DFT results

## NaNbF6 (R-3)
optB86b-vdW results
formation energy per atom: -3.2 eV/atom

## rhombohedral Nb<sub>4</sub>C<sub>2</sub>SeCl<sub>2</sub> (R3m)
optB86b-vdW results
formation energy per atom: -1.0 eV/atom

## NbRh5Se (P4/mmm)
DFT-r2SCAN results
formation energy per atom: -0.5 eV/atom

## Cu2MgSnS4 (I-42m)
r2SCAN+rVV10 results
formation energy per atom: -0.7 eV/atom

## Sm3Hf(HO2)(SeO4)4(OH)4·3H2O (P1)
r2SCAN+rVV10 results
formation energy per atom: -1.6 eV/atom

## monoclinic Zr<sub>24</sub>RuW<sub>7</sub>N<sub>48</sub> (Cm)
DFT-r2SCAN results
formation energy per atom: -1.3 eV/atom

## rhombohedral K<sub>6</sub>CdAs<sub>2</sub>Se (R-3m)
r2SCAN+rVV10 results
formation energy per atom: -0.8 eV/atom

## monoclinic CrTiMoO<sub>8</sub> (P2<sub>1</sub>/m)
r2SCAN+rVV10 results
formation energy per atom: -2.3 eV/atom

## rhombohedral Cs<sub>10</sub>Si<sub>4</sub>Te<sub>3</sub> (R3m)
r2SCAN+rVV10 results
formation energy per atom: -0.7 eV/atom

## tetragonal BaSnTeSe (P4/nmm)
optB86b-vdW results
formation energy per atom: -1.2 eV/atom

## tetragonal FeAl<sub>2</sub>Te (P4/nmm)
DFT-r2SCAN results
formation energy per atom: -0.2 eV/atom

## orthorhombic perovskite neodymium scandium oxide
DFT-r2SCAN results
formation energy per atom: -3.8 eV/atom

## orthorhombic Zn<sub>2</sub>I<sub>3</sub>F (Cmc2<sub>1</sub>)
DFT-HSE06 results
formation energy per atom: -1.1 eV/atom

## tetragonal Mg<sub>13</sub>Zn<sub>4</sub>O<sub>17</sub> (I4/m)
DFT-HSE06 results
formation energy per atom: -2.5 eV/atom

## monoclinic Ba<sub>2</sub>ZnGaAsO<sub>3</sub> (P2<sub>1</sub>/c)
DFT-r2SCAN results
formation energy per atom: -2.1 eV/atom

## Gd2W4O15 (P21/c)
r2SCAN+rVV10 results
formation energy per atom: -2.7 eV/atom

## trigonal Sc<sub>2</sub>WO<sub>6</sub> (P-31m)
DFT-r2SCAN results
formation energy per atom: -3.1 eV/atom

## triclinic Cs<sub>24</sub>Sn<sub>7</sub>As<sub>2</sub>Te<sub>22</sub>Se (P1), NM calculation
HSEsol results
formation energy per atom: -0.9 eV/atom

## tetragonal Pt<sub>4</sub>Cu<sub>4</sub>Be<sub>8</sub>H (P4/mmm), NM calculation
DFT-r2SCAN results
formation energy per atom: -0.4 eV/atom

## rhombohedral Yb<sub>6</sub>Nb<sub>13</sub>C<sub>18</sub> (R-3)
DFT (LDA) results
formation energy per atom: -0.6 eV/atom

## rhombohedral strontium titanium trioxide (R-3c)
DFT-r2SCAN results
formation energy per atom: -3.5 eV/atom
experiment: SrTiO3 (Pm-3m): formation enthalpy = -1671 kJ/mol (298 K, Kubaschewski's thermochemical tables)

## LiPb4GdTh6Cl36 (P1)
r2SCAN+rVV10 results
formation energy per atom: -2.2 eV/atom

## HgBe2Se3 (Cc)
r2SCAN+rVV10 results
formation energy per atom: -0.7 eV/atom

## triclinic VPO<sub>2</sub>F<sub>6</sub> (P1)
r2SCAN+rVV10 results
formation energy per atom: -2.7 eV/atom